Simulation summary

AlF2H (C2/c) / r2SCAN / bulk modulus K: 42 GPa
Ru2AlGa (P4/mmm) / r2SCAN-L / density of states N(E) averaged over approximately EF ± 0.4 eV: 0.817 states/eV per atom / energy of mixing ΔE_mix (reference states: RuAl and RuGa, both in space group Pm-3m): -3.860 meV per atom
CCr2Ge2La (P4/mmm) / LDA / density of states N(E) averaged over approximately EF ± 0.4 eV: 0.645 states/eV per atom / spin polarization near EF: 6.24 % / maximum local spin moment: 1.687 μB
NaSeTeTl (I2_12_12_1) / PBEsol / transverse sound velocity vt of the polycrystalline aggregate: 0.954 km/s / ΘD (elastic): 98.32 K
RbCaSbCl6 (P312) / HSE06 / calculated Eg: 4.45 eV
GeLi2N2 (I4/mmm) / B3PW91 / calculated Eg: 2.48 eV
1T-TaTe2 (P-3m1) / vdW-DF2 / volume: 31.7 Å³/atom [experiment: TaTe2 (C2/m): volume 26.32 Å³/atom (diffraction)]
tetragonal zircon BiO4V / PBEsol / G_VRH: 37.11 GPa / Young's modulus (Voigt–Reuss–Hill average): 101.1 GPa / elastic modulus C11: 202.0 GPa / elastic modulus C12: 44.87 GPa / elastic modulus C13: 89.16 GPa / elastic modulus C33: 284.5 GPa
PtTi2 (I4/mmm) / HISS+SOC / min. optical phonon freq. at Γ (imag. as negative): 149.1 1/cm
O8Si2TiZr (Imm2) / PBEsol / volume: 9.7 Å³/atom
Hf2SSe5Zr (Cm), +1% equibiaxial strain in (001) / HSE06+D3 / calculated Eg: 1.35 eV
Hg2STe3Zn2 (Pm), under 2 GPa pressure / PET-OMat-S (machine-learned potential) / volume: 29.3 Å³/atom
CuAuMg6Zn4 (Imm2) / optB86b-vdW / density of states N(E) averaged over approximately EF ± 0.4 eV: 0.262 states/eV per atom
LaO9Sc5 (Cm) / r2SCAN / calculated minimum direct energy gap: 3.851 eV
SrIn2O4 (Pnma), +1.2% uniaxial strain along [001] / PBEsol (remark: without LO-TO splitting) / maximum zone-center phonon frequency (no LO-TO splitting): 573 1/cm
K6OTe2 (Fm-3m) / GW (G0W0@HSE06) / calculated minimum direct energy gap: 2.899 eV
Al4Au5Ca2Pt (Cmmm) / HSE06 (remark: doubtful) / density of states N(E) averaged over approximately EF ± 0.4 eV: 0.344 states/eV per atom
BaZrN2 (P4/nmm) / r2SCAN / εs: 30.2
Ru5Si4Ta (P4/mmm) / BEEF-vdW (remark: doubtful) / density of states N(E) averaged over approximately EF ± 0.2 eV: 0.356 states/eV per atom
O8TiZn6 (Fm-3m), -1.5% strain applied along the [111] axis / HISS / calculated Eg: 4.37 eV
rutile MoO2 (P42/mnm) / PBEsol / density of states N(E) averaged over approximately EF ± 0.2 eV: 0.548 states/eV per atom / spin polarization near EF: 36.63 %
Hg2PI2 (P-1) / rVV10 / min. optical phonon freq. at Γ (imag. as negative): 26.08 1/cm
Ta2PdSi2 (Immm) / PBEsol / min. optical phonon freq. at Γ (imag. as negative): 77.58 1/cm
Ge2BiSbSe5 (Cm), +1% uniaxial strain along [100] / GW (G0W0@HSE06) / calculated Eg: 0.44 eV